Simulation summary

Within PBE+D3(BJ), SbOF (antimony(III) oxyfluoride) (P2$_{1}$/c) is found to have a ρ of 5.544 g cm⁻³, a nearest-neighbor distance averaged over all atoms of 2.075 angstrom, a unit-cell parameter a of 5.559 angstrom, a β (conventional cell) of 95.98 degrees and a shortest distance between antimony and a neighbouring atom of 2.049 angstrom.
Within rVV10, N$_{4}$Nb$_{2}$TaZr (R$\bar{3}$m) is found to have a D(E) averaged from about 0.2 eV below to about 0.2 eV above E$_{F}$ of 0.399 states/eV per atom.
Within LDA, AsGaP$_{2}$Te$_{6}$ (R3) is found to have a ΔH$_{f}$ of 0.1 eV per atom.
antifluorite potassium telluride was studied in vdW-DF-cx, where its frequency of the lowest Γ-point optical mode (negative values denote imaginary frequencies) equals 112.6 1/cm.
Lu$_{2}$PbPd$_{2}$ (P4/mbm) was studied in PBEsol, where its average volume per atom equals 21 Å^3/atom. Experiment gives it a volume of 21.07 Å³/atom (diffraction).
CdTe$_{5}$Zn$_{4}$ (I$\bar{4}$m2) (-0.5% uniaxial strain along [001]) was studied in LDA, where its average Poisson strain equals 0.189 %.
A 2D sheet of NbSSe (+1% biaxial strain in its plane) was studied in PBEsol, where its D(E) averaged from about 0.2 eV below to about 0.2 eV above E$_{F}$ equals 0.909 states/eV per atom, its energy relative to the unstrained structure equals 2.520 meV/atom and its avg. in-plane σ$_{2D}$ (tension > 0) equals 1.339 N/m.
GeSi$_{3}$TaW (P4mm) was studied in LDA+SOC, where its theoretical bandgap equals 0.0 eV.
monoclinic AlNbO4 (C2/m) (-3% biaxial strain in the (001) plane) was studied in r2SCAN+rVV10, where its theoretical minimum direct band gap equals 4.286 eV.
AgBr (F-43m) (+1.5% biaxial strain in the (001) plane) was studied in PBE, where its average volume per atom equals 31 Å^3/atom. Measurements on unstrained AgBr (Fm-3m) find a volume of 24.04 Å³/atom (diffraction).
Al$_{2}$Cu (P$\bar{3}$m1) (+4.5% biaxial strain in the (11-20) plane, other dimensions held) was studied in revTPSS, where its D(E) averaged from about 0.2 eV below to about 0.2 eV above E$_{F}$ equals 0.264 states/eV per atom and its Fermi velocity averaged over the Fermi surface equals 10.26 10⁵ m/s.
CMgSnTe (R3m) was studied in PET-MAD-S 1.6 (machine-learned potential) (remark: without LO-TO splitting), where its highest optical phonon frequency at Γ equals 631 1/cm.
Within WC, MnCo2NiAl4 (Cmmm) (Cmmm order with 71% unlike pairs) is found to have a D(E) averaged from about 0.4 eV below to about 0.4 eV above E$_{F}$ of 0.558 states/eV per atom, a spin polarisation in the vicinity of the Fermi level of -22.60 % and a maximum local spin moment of 1.353 Bohr magnetons.
Within PET-MAD-S 1.6 (machine-learned potential), AuScSe$_{2}$ (I4$_{1}$/amd) is found to have a ΔH$_{f}$ of -1.1 eV per atom.
Within PBEsol+U, NiPSc (F$\bar{4}$3m) is found to have a bulk modulus of 145 GPa.
Cd$_{2}$HgS$_{3}$ (P3m1) was studied in PBEsol0, where its theoretical bandgap equals 1.9 eV.